ordered PbSe₀.₆Te₀.₄ in C2/m, #12 | DFT-PBEsol (remark: doubtful: it relaxed to a cell whose proportions differ from the given one's by over 8%) | hole mass (harmonic mean over directions) 0.108 m_e
Cd2MgS3 in P3m1 | LDA (VWN) | hole mass (harmonic mean over directions) 0.374 m_e
Ga₂B₂N₃P in Pmm2, #25, on the lattice of Al2B2N3P | rev-vdW-DF2 | mean distance to the nearest neighbour 1.686 Å | mean distance from the Ga site to its 3 nearest neighbours 1.744 Å
Cd₂SbBr in P3m1, #156, at 8 GPa | DFT (LDA) | density of states within about 0.4 eV of the Fermi level 0.210 states/eV per atom
Ba-Pd compound BaPd₅ in P6/mmm, #191 | DFT-r2SCAN | calculated band gap 0.00 eV
niobium molybdenum sulfide (NbMoS₄) in Pm, #6 | PBE+D3(BJ) | density of states within about 0.2 eV of the Fermi level 0.478 states/eV per atom
TiHfCO in R3m, #160, on the lattice of TiHfCN | DFT (LDA) | density of states within about 0.2 eV of the Fermi level 0.343 states/eV per atom | mean Fermi velocity 5.613 10⁵ m/s
ordered Sn₀.₅Si₀.₅O₂ in Pmmm, #47, at 5 GPa | DFT-r2SCAN | calculated band gap 2.39 eV
NbW₂CN₂ in Cm, #8, +1.5% biaxial strain in the (001) plane | DFT-r2SCAN | density of states within about 0.2 eV of the Fermi level 0.286 states/eV per atom
ThSb in Pm-3m | PBEsol+SOC | volume 27.6 Å³ per atom; vs measured: ThSb (Fm-3m): volume 31.52 Å³/atom (diffraction)
ZnCdSSe in Pm, #6, +2% uniaxial strain along [010] | DFT-PBEsol | hole mass (harmonic mean over directions) 0.249 m_e
ordered NiIn₀.₅Al₀.₅ in P4/mmm, #123 | LDA (VWN) | density of states within about 0.2 eV of the Fermi level 0.445 states/eV per atom | mean Fermi velocity 7.011 10⁵ m/s